When BaSn2S3 (P21/m) is measured, the volume is 26.70 Å³/atom (diffraction). Within AM05, BaSn2S3 (space group I4/mmm, no. 139) is found to have a V/N of 27.4 A^3/atom. Within DFT (r2SCAN), ordered InP0.25As0.75 (space group P-4m2, no. 115) is found to have a formation energy of -0.38 eV/atom.